{"formula": "L10 CuNi", "xc": "DFT-PBEsol", "lowest q = 0 optical phonon frequency ν_opt (minus sign if imaginary) [1/cm]": 201.3, "phonon contribution to the basal-plane electrical resistivity at 300 K [μΩ·cm]": 3.970, "ρ_ph(300 K) along c [μΩ·cm]": 4.275, "electron-phonon coupling parameter": 0.124, "electron mean free path (EMFP) at 300 K [nm]": 18.97}
{"formula": "cubic Al₃Ru₄Ti", "sg": "Im3̄m", "xc": "MACE-MPA-0 (machine-learned potential)", "polycrystalline shear modulus in the Voigt-Reuss-Hill approximation [GPa]": 114.3, "modulus of elasticity (Hill average) [GPa]": 285.3, "max. Γ phonon freq. (computed cell) [1/cm]": 312.2, "ΔE_mix vs. Pm3̄m RuAl and Pm3̄m RuTi [meV atom⁻¹]": -17.26, "Poisson's ratio (Hill)": 0.248, "polycrystalline longitudinal elastic wave velocity v_l [km/s]": 6.553}
{"formula": "cubic carbon", "sg": "Fd3̄m", "case": "(001) biaxial strain, ε = -1.6%", "xc": "PBE0", "calculated band gap [eV]": 5.88, "experimental value": "unstrained C (diamond, Fd-3m): band gap = 5.5 eV (298 K)"}
{"formula": "hexagonal Cu₂HfTa", "sg": "P6̄m2", "xc": "DFT-PBEsol", "bulk modulus [GPa]": 144}
{"formula": "orthorhombic TaW₂", "sg": "Fmmm", "xc": "PET-OMAD-S (machine-learned potential)", "volume per atom [Å³ per atom]": 16.3}
{"formula": "trigonal ordered In₀.₅Al₀.₅P", "sg": "P3m1", "xc": "DFT-PBEsol", "volume per atom [Å³ per atom]": 22.8}
{"formula": "trigonal GaN₂Y", "sg": "P3m1", "xc": "HSE06@PBE", "calculated smallest direct gap [eV]": 2.241}
{"formula": "antifluorite rubidium sulfide", "case": "(001) biaxial strain, ε = -1.6%", "xc": "PBE+D3(BJ)", "strain-induced change in total energy [meV atom⁻¹]": 2.229, "mean in-plane normal stress in the tension-positive convention [GPa]": -0.560}
{"formula": "hexagonal Cu₃Pd₃Sn₂", "sg": "P6̄m2", "case": "same cell size and shape as Ni₃Cu₃Sn₂", "xc": "AM05", "density of states within about 0.2 eV of the Fermi energy [states/eV per atom]": 0.372}
{"formula": "scheelite-type HfSiO4", "sg": "I41/a", "xc": "DFT-PBEsol", "polycrystalline shear modulus in the Voigt-Reuss-Hill approximation [GPa]": 119.1, "modulus of elasticity (Hill average) [GPa]": 309.5, "C11 [GPa]": 467.8, "C12 [GPa]": 198.8, "C13 [GPa]": 158.7, "experimental value": "HfSiO4 (I41/amd): Young's modulus = 297 GPa (powder, nanoindentation)"}
{"formula": "BGaP2", "sg": "R3m", "xc": "PW91", "calculated band gap [eV]": 0.56}
{"formula": "blue gold (AuIn₂)", "xc": "DFT (LDA)", "density of states within about 0.2 eV of the Fermi energy [states/eV per atom]": 0.333, "⟨v_F⟩ [10⁵ m/s]": 11.68}
{"formula": "hexagonal tungsten carbide", "xc": "DFT-PBEsol", "remark": "without LO-TO splitting", "highest phonon wavenumber at q = 0 (without LO–TO splitting) [1/cm]": 623}
{"formula": "tetragonal potassium tetrabromopalladate(II)", "sg": "P4/mmm", "xc": "DFT-r2SCAN", "electron band mass [m₀]": 0.82}
{"formula": "tetragonal C₄Si₃Ti", "sg": "P4̄m2", "case": "(001) biaxial strain, ε = -1%", "xc": "PET-OMat-S (machine-learned potential)", "volume per atom [Å³ per atom]": 11.1}
{"formula": "rock-salt rubidium chloride", "sg": "Fm3̄m", "xc": "DFT-PBEsol", "volume per atom [Å³ per atom]": 35.0, "experimental value": "volume = 35.60 Å³/atom (diffraction)"}
{"formula": "TiTaCN", "sg": "P4/mmm", "xc": "PET-OMAD-S (machine-learned potential)", "remark": "without LO-TO splitting", "highest phonon wavenumber at q = 0 (without LO–TO splitting) [1/cm]": 638}
{"formula": "tetragonal Mg₃STe₂", "sg": "I4̄m2", "xc": "HSE06@PBE", "calculated smallest direct gap [eV]": 2.906}
{"formula": "ilmenite magnesium titanate", "xc": "DFT-PBE", "volume per atom [Å³ per atom]": 10.5, "experimental value": "volume = 10.25 Å³/atom (diffraction)"}
{"formula": "Pd", "sg": "Fm-3m", "case": "-3% biaxial strain in the (001) plane", "xc": "DFT-r2SCAN", "in-plane ρλ product [10⁻¹⁶ Ω m²]": 4.101, "c-axis resistivity scaling figure of merit (ρ_0λ) [10⁻¹⁶ Ω m²]": 4.411, "strain-induced change in total energy [meV atom⁻¹]": 11.75, "mean in-plane normal stress in the tension-positive convention [GPa]": -4.586}
{"formula": "orthorhombic CaSSe₄", "sg": "Cmcm", "xc": "HSE06+D3(BJ)", "calculated band gap [eV]": 0.00}
{"formula": "HfTiO4", "sg": "I41/amd", "case": "on the lattice of HfSiO4", "xc": "DFT (LDA)", "calculated band gap [eV]": 3.99, "experimental value": "HfTiO4 (orthorhombic, Pbcn): optical gap = 3.42 eV (nanostructure, nanocrystalline sputtered film, allowed indirect transition, optical transmission)"}
{"formula": "tetragonal ordered Mg₀.₅Hg₀.₅Se", "sg": "P4̄m2", "xc": "DFT (LDA)", "C33 [GPa]": 55.86, "C44 [GPa]": 17.44, "Poisson's ratio (Hill)": 0.394, "polycrystalline longitudinal elastic wave velocity v_l [km/s]": 3.467, "S-wave velocity of the polycrystalline material [km/s]": 1.453, "Debye temperature from elastic wave velocities [K]": 163.3}
{"formula": "trigonal Al₂N₃Sc", "sg": "P3m1", "case": "+2% uniaxial deformation along [0001]", "xc": "DFT-PBEsol", "cell length a [angstrom]": 3.180, "c [angstrom]": 8.106, "theoretical density [g/cm3]": 3.297, "mean nearest-neighbour (NN) spacing [angstrom]": 1.941, "shortest N nearest-neighbour distance [angstrom]": 1.916, "maximum distance from N to its first-shell neighbors [angstrom]": 2.157}